DFT results

1. MgLaPd2Ga (I-4m2), Zr_La defect, 1/5 substitution: GGA-PBEsol substitutional energy 1.12 eV
2. Mg2La2Sb2N (I4/mmm): GGA-PBEsol ΔH_f -1.04 eV per atom
3. CsRbSn2O3 (R-3m), S_O defect, 1/12 substitution: HSE (remark: doubtful: it includes the strain energy of another functional's geometry) substitutional energy 1.80 eV
4. FeSi2 (P4/mmm): vdW-DF3-opt2 average DOS within approximately ±0.4 eV of the Fermi level 0.423 states/eV per atom
5. MgAgBi (P4/nmm), (0 0 1) slab, film thickness 6.9 Å: DFT-LDA (remark: doubtful) work function Φ 3.63 eV
6. CrB-type YGe, (1 1 0) slab, film thickness 11.8 Å: r²SCAN+D3(BJ) surface energy 1.85 J m-2
7. Mg3La4Co2 (P2/m), V_Mg^× defect (10-fold site), 36-site supercell, all Δμ = 0 relative to the elemental phases: AM05 (remark: doubtful: it includes the strain energy of another functional's geometry) defect formation energy 1.42 eV
8. Mn2SnF6 (P-31m), (11-20) surface, 8.3 Å film: HSE03 calculated VBM–CBM gap 4.25 eV
9. WNi2Cu (P4/mmm), (1 1 0) slab, film thickness 5.6 Å: GGA-PBEsol surface energy 2.73 J m-2
10. K2MoO3S (P-1): HSE unit-cell parameter a 6.213 angstrom, lattice parameter b 7.216 angstrom, lattice parameter c 7.765 angstrom
11. Ag2SnSb (P2_1/m), H_i^× defect, 32-site supercell, all Δμ = 0 relative to the elemental phases: GGA-PBEsol defect formation energy 0.64 eV
12. Pd7SnP2Te2 (I4/mmm), S substituting for P, 25% S: r²SCAN unit-cell parameter a 3.955 angstrom, lattice parameter c 28.58 angstrom, ⟨d⟩ from the doped site to its 5 NNs 2.390 angstrom, relative change in volume per atom 0.198 %
13. MgZn3S4 (P-43m), Au_Zn defect, 1/12 substitution: HSE calculated width of the largest electronic gap close to E_F 2.795 eV, calculated gap between the highest occupied and lowest unoccupied levels 0.000 eV [expt.: Zn0.75Mg0.25S (alloy, P63mc): band gap = 3.95 eV (film, 300 K, optical transmission)]
14. Ni7Sn (Fm-3m), Pt_Ni defect (next to 12 Ni), 1/28 substitution: LDA (VWN) average DOS within approximately ±0.4 eV of the Fermi level 1.458 states/eV per atom, spin polarisation in the vicinity of the Fermi level -22.82 %, largest atomic spin magnetic moment 0.440 μ_B
15. MgHfPt2Bi2 (Fdd2), Nb_Hf defect, 1/4 substitution: PET-MAD-S 1.6 (machine-learned potential) substitutional energy 1.99 eV
16. TiGeO4 (P2_12_12): r²SCAN unit-cell parameter a 4.441 angstrom, lattice parameter b 4.817 angstrom, lattice parameter c 5.426 angstrom